Crystal, Symmetry, Case, Theory, Calculated smallest direct gap [eV], lab value
ScSbO3, "R-3, No. 148", -, PBEsol, 2.743, -
AgScNb2O7, "I-4m2, No. 119", under 2.5 GPa pressure, r2SCAN0, 2.868, -
CsZnF3, Pm-3m, -, GW (G₀W₀@PBE), 7.458, -
Sc2InAlO6, "R3, No. 146", with the lattice vectors of Sc2GaAlO6, r2SCANh, 5.777, -
WMoSTe3, "P3m1, No. 156", -, r²SCAN, 0.285, -
BiInSTe2, -, sheet, PBE, 0.774, -
Ga2Al3N5, "R3m, No. 160", [11-20]–[1-100] shear strain: +1.5%, PBEsol, 2.771, "Al0.6Ga0.4N (alloy, wurtzite, P63mc): band gap 4.72 eV (film, 295 K, optical transmission)"
Cd2SSe, "P3m1, No. 156", -, HSE06, 1.461, -